V2O5 (Cmm2)
functional: DFT-r2SCAN
cell volume per atom: 13 Å3/atom
measured: V2O5 (Pmmn): volume 12.91 Å³/atom (diffraction)

cubic HfPtBa₂O₆ (Fm3̄m, #225)
functional: DFT-r2SCAN
cell volume per atom: 14 Å3/atom

rhombohedral CrMoB₄ (R3̄m, #166)
functional: DFT-r2SCAN
cell volume per atom: 9 Å3/atom

tetragonal MnTi₂Sc (P4/nmm, #129)
functional: DFT-r2SCAN
cell volume per atom: 17 Å3/atom

Mo3Ag2Si5 (P4/nmm)
functional: DFT-r2SCAN
cell volume per atom: 14 Å3/atom

monoclinic Au₃LaC₃ (Cm, #8)
functional: DFT-r2SCAN
cell volume per atom: 18 Å3/atom

tetragonal Ca₇Li₈Rb₂B₅₄F₈ (P4mm, #99)
functional: r2SCAN+rVV10
cell volume per atom: 10 Å3/atom

trigonal Al₃IrMo (P3̄m1, #164)
functional: DFT-r2SCAN
cell volume per atom: 17 Å3/atom

tetragonal In₅Si₂ (P4/mmm, #123)
functional: DFT-r2SCAN
cell volume per atom: 28 Å3/atom

monoclinic VSr₂O₄F (C2/c, #15)
functional: DFT-r2SCAN
cell volume per atom: 16 Å3/atom

orthorhombic Co₃NbP₂ (Pmmn, #59)
functional: r2SCAN+rVV10
cell volume per atom: 12 Å3/atom

orthorhombic PdMn₂Cr (Pmma, #51)
functional: DFT-r2SCAN
cell volume per atom: 15 Å3/atom

trigonal Sn₅Te₄ (P3̄m1, #164)
functional: r2SCAN+rVV10
cell volume per atom: 31 Å3/atom

orthorhombic InNi₃P₅ (Pmn2₁, #31)
functional: r2SCAN+rVV10
cell volume per atom: 14 Å3/atom

trigonal ZrGa₂NiN₄ (P3̄m1, #164)
functional: DFT-r2SCAN
cell volume per atom: 13 Å3/atom

monoclinic CoSr₂Se₄ (Pc, #7)
functional: DFT-r2SCAN
cell volume per atom: 25 Å3/atom

CoGa6O (R-3m)
functional: DFT-r2SCAN
cell volume per atom: 18 Å3/atom

monoclinic RuZrP₂ (C2/m, #12)
functional: r2SCAN+rVV10
cell volume per atom: 16 Å3/atom

orthorhombic MgSrF₄ (Cmc2₁, #36)
functional: DFT-r2SCAN
cell volume per atom: 13 Å3/atom
measured: MgSrF4 (P21): volume 13.31 Å³/atom (298 K, diffraction)

monoclinic VHfMgN₃ (C2/m, #12)
functional: DFT-r2SCAN
cell volume per atom: 10 Å3/atom

Cu2SnPS4F (P21)
functional: r2SCAN+rVV10
cell volume per atom: 19 Å3/atom

monoclinic Sn₄Fe₃V₃ (Cm, #8)
functional: DFT-r2SCAN
cell volume per atom: 18 Å3/atom

rhombohedral RuCrSr₂O₆ (R3̄, #148)
functional: DFT-r2SCAN
cell volume per atom: 12 Å3/atom

hexagonal MnFeO₃H (P6₃mc, #186)
functional: r2SCAN+U+rVV10
cell volume per atom: 11 Å3/atom

tetragonal NiTcSi₂ (P4/nmm, #129)
functional: DFT-r2SCAN
cell volume per atom: 12 Å3/atom

monoclinic CuBa₅C₂O₂ (Cm, #8)
functional: DFT-r2SCAN
cell volume per atom: 27 Å3/atom

PbFe2O4 (I-4)
functional: DFT-HSE06
cell volume per atom: 17 Å3/atom

monoclinic WLaSr₃N₅ (P2₁/c, #14)
functional: DFT-r2SCAN
cell volume per atom: 18 Å3/atom

orthorhombic Co₃NdLa (Cmc2₁, #36)
functional: DFT-r2SCAN
cell volume per atom: 20 Å3/atom

fergusonite NbLaO₄
functional: DFT-r2SCAN
cell volume per atom: 14 Å3/atom
measured: volume 13.85 Å³/atom (diffraction)

orthorhombic Sc₂MnBaS₅ (Pnnm, #58)
functional: DFT-r2SCAN
cell volume per atom: 22 Å3/atom

Li3Y3SnF16 (P-4)
functional: DFT-r2SCAN
cell volume per atom: 12 Å3/atom